Compound & Symmetry & Theory & V/N [Å³/atom] & expt. \\
\hline
monoclinic Sr$_2$Ag(AsO$_4$)$_2$ & C2/m & r²SCAN & 16.0 & - \\
orthorhombic vanadium nickel silicide VNiSi & Pnma & r²SCAN & 12.2 & - \\
monoclinic C$_7$H$_6$N$_2$S$_2$ & P2$_1$/c & r2SCAN+rVV10 & 10.8 & - \\
hexagonal Zr-Pd compound Zr$_7$Pd$_3$ & P6$_3$mc & r²SCAN & 21.3 & - \\
rhombohedral lanthanum palladium platinum boride La$_2$PdPt$_6$B & R$\bar{3}$m & r²SCAN & 18.8 & - \\
Hf3NiIr2ZnAl2 & Amm2 & r²SCAN & 16.3 & - \\
alpha-Cs2MoO4 & Pnma & r²SCAN & 23.2 & volume 23.15 Å³/atom (diffraction) \\
tetragonal Ti-Nb-Mn compound TiNb$_2$Mn$_3$ & P4/mmm & r²SCAN & 13.8 & - \\
orthorhombic Zr-Zn-Al compound ZrZnAl$_4$ & Cmmm & r²SCAN & 16.7 & - \\
tetragonal strontium magnesium chromium oxide SrMg$_{30}$CrO$_{32}$ & P4/mmm & r2SCAN+U & 9.6 & - \\
tetragonal Mg-In-Sn compound Mg$_3$InSn$_4$ & P4/mmm & r²SCAN & 24.4 & - \\
TiNi2Au & Pmmn & r²SCAN & 13.2 & - \\
triclinic HgGeF$_5$ & P$\bar{1}$ & r2SCAN+rVV10 & 14.5 & - \\
La4Pt3Te & P63/mmc & r²SCAN & 29.2 & - \\
Ti3CoN & Cmcm & r²SCAN & 12.6 & - \\
Ni3Ga7 & Im-3m & r²SCAN & 14.6 & - \\
tetragonal scandium manganese silicide ScMn$_4$Si$_2$ & P4$_2$/mnm & r²SCAN & 14.6 & - \\
orthorhombic Rh-Pt compound RhPt & Pmmn & r²SCAN & 14.5 & - \\
monoclinic Y-Co-Al compound Y$_2$Co$_3$Al$_9$ & C2/c & r²SCAN & 15.5 & Y2Co3Al9 (Cmcm): volume 15.83 Å³/atom (diffraction) \\
tetragonal calcium gallium telluride CaGa$_2$Te$_4$ & I422 & r2SCAN+rVV10 & 30.9 & - \\
Pd8As2Se & C2/m & r²SCAN & 15.7 & - \\
triclinic copper neptunium chloride Cu$_3$NpCl$_8$ & P$\bar{1}$ & r2SCAN+rVV10 & 22.5 & - \\
tetragonal Pd-Ta-In compound Pd$_2$TaIn & P4/mmm & r²SCAN & 16.7 & - \\
La3NTe3 & C2/m & r2SCAN+rVV10 & 31.5 & - \\